Computed values

Q: What does PBE give for PtPdTe2Se2 [Pm]?
A: The lattice parameter a is 5.086 angstrom, the unit-cell parameter b is 3.956 angstrom, the unit-cell parameter c is 6.864 angstrom, the volumetric mass density is 8.593 g/cm3, the average nearest-neighbor distance ⟨d$_{NN}$⟩ is 2.616 angstrom and the conventional-cell β is 90.39 °.

Q: What does r2SCAN give for Co$_{2}$NiAg$_{2}$CuAl$_{6}$ [Pmm2, #25] (remark: doubtful: it includes the strain energy of another functional's geometry)?
A: The formation enthalpy is -0.3 eV per atom.

Q: What does optB88-vdW+U give for CuZnO$_{2}$ [P3m1, #156] (+3.38% shear strain between [1-100] and [0001])?
A: The mean density of states in a window of roughly ±0.4 eV centred on E$_{F}$ is 0.626 states/eV per atom.

Q: What does PBE give for ZrTiO4 [P-4m2] (at 4 GPa)?
A: The lattice parameter a is 3.495 angstrom, the unit-cell parameter c is 5.201 angstrom, the volumetric mass density is 5.308 g/cm3, the average nearest-neighbor distance ⟨d$_{NN}$⟩ is 1.987 angstrom, the shortest Ti nearest-neighbour distance is 1.958 angstrom and the first-shell Ti bond distance (max.) is 1.958 angstrom.
In experiments on ZrTiO4 (orthorhombic, Pbcn) at ambient pressure, the density is 5.15 g/cm³ (theoretical density from unit cell).

Task: estimate the LDA result for Ge4S2SeTe [Pm] (-1% biaxial strain in the (001) plane) (remark: doubtful).
Answer: electron effective mass 0.26 m0

Task: estimate the r2SCAN result for a sheet of chromium(III) oxychloride (CrOCl) (+1.6% biaxial strain in its plane).
Answer: max. atomic spin moment m$_{s}$ 2.751 μB

Task: estimate the SevenNet-l3i5 (machine-learned potential) result for Ba$_{3}$ZrTi$_{2}$O$_{9}$ [P4mm, #99].
Answer: formation enthalpy -3.1 eV per atom

Q: What does PBEsol give for CuAu-ordered GaAlN2 [P-4m2] (-1.5% biaxial strain in the (110) plane, other dimensions held)?
A: The calculated energy gap is 2.9 eV.

Task: estimate the vdW-DF-cx result for HgBe$_{4}$Te$_{5}$ [I$\bar{4}$, #82] (remark: doubtful: it includes the strain energy of another functional's geometry).
Answer: formation enthalpy -0.3 eV per atom

Q: What does WC give for B$_{2}$AsSb [P$\bar{4}$m2, #115] (+2% biaxial strain in the (001) plane)?
A: The average volume per atom is 17 A^3/atom.

Q: What does r2SCAN+D4 give for α-quartz SiO2 [P3221] (+3.6% biaxial strain in the (0001) plane)?
A: The average volume per atom is 13 A^3/atom.
Experiment gives unstrained SiO2 (P3221) a volume of 12.55 Å³/atom (diffraction).

Q: What does PBE+U give for Li$_{12}$Ga$_{4}$SO$_{11}$ [Amm2, #38] (remark: doubtful)?
A: The directional harmonic mean hole mass ⟨1/m$_{h}$*⟩⁻¹ is 1.931 m0.